Computed values

## ordered Ge$_{0.2}$Si$_{0.8}$C [No. 119], uniaxial strain ε = -1.2% along [110]
GFN1-xTB (tight binding) results
mean electron mass: 0.42 m_e

## SnSSe [Cc], +1.6% uniaxial strain along [010], other dimensions held
DFT (PBE) results
hole mass (harmonic mean over directions): 0.993 m_e

## Ta$_2$Mn$_2$Mg$_2$O$_9$ [No. 165]
PBE+U results
net moment: 0.0 μB/atom

## BiNa$_2$SbTe$_4$ [No. 12]
PET-OMat-S (machine-learned potential) results
bulk modulus: 27 GPa

## ordered Cd$_{0.5}$Zn$_{0.5}$O [No. 166]
DFT (PBE) results
remark: doubtful
density of states within about 0.2 eV of the Fermi level: 0.018 states/eV per atom

## BiInAu$_2$Co [No. 156], lattice parameters set to CoAu$_2$InSb values
DFT (PBE) results
density of states within about 0.2 eV of the Fermi level: 0.904 states/eV per atom
spin polarisation near the Fermi level: -55.68 %
largest spin moment on one atom: 1.696 μB

## rutile (titanium(IV) oxide), sheared by +3% between the [100] and [001] axes
GFN1-xTB (tight binding) results
energy relative to the unstrained cell: 2.660 meV/atom
shear stress: 3.059 GPa

## lead(II) zirconate [No. 87]
r2SCAN meta-GGA results
theoretical band gap: 2.8 eV

## AgSe3 [P4/mmm]
PBE+D3(BJ) results
density of states within about 0.2 eV of the Fermi level: 0.435 states/eV per atom
mean Fermi velocity: 10.74 10⁵ m/s

## Ti$_2$TaBa$_3$O$_9$ [No. 65], uniaxial strain ε = +1% along [001]
DFT (PBEsol) results
density of states within about 0.4 eV of the Fermi level: 0.190 states/eV per atom
energy relative to the unstrained cell: 1.103 meV/atom
uniaxial stress, positive in tension: 2.733 GPa

## stannite-type copper cadmium tin selenide, (001) biaxial strain, ε = -0.5%
PET-MAD-S 1.6 (machine-learned potential) results
volume: 25 Å³/atom
measured: unstrained Cu2CdSnSe4 (I-42m): volume 24.26 Å³/atom (diffraction)

## Ga$_2$ScN$_3$ [No. 44]
r2SCAN meta-GGA results
lowest optical phonon at the zone centre (negative if imaginary): 170.3 cm⁻¹
mean electronic relative permittivity: 5.882
long-wavelength refractive index (mean over directions): 2.425